| crystal | symmetry | case | measured | method | computed widest gap near the Fermi level [eV] | computed gap between filled and empty levels [eV] |
|---|---|---|---|---|---|---|
| As4P3Br3 | - | sheet | - | HSE06 hybrid DFT | 1.535 | 1.535 |
| orthorhombic MgZn<sub>2</sub>O<sub>3</sub> | Cmc2<sub>1</sub>, no. 36 | - | MgZn2O3 (alloy, P63mc): band gap = 3.99 eV (film, optical transmission) | DFT (PBEsol) | 1.583 | 1.583 |
| monoclinic GeSi<sub>2</sub>N<sub>4</sub> | Pm, no. 6 | - | - | DFT-LDA | 3.415 | 3.415 |
| monoclinic ordered In<sub>0.8</sub>Ga<sub>0.2</sub>P<sub>0.8</sub>As<sub>0.2</sub> | Cm, no. 8 | neutral As<sub>P</sub> defect (site 1 of 4), 30-site supercell | - | PBE0 | 1.359 | 1.359 |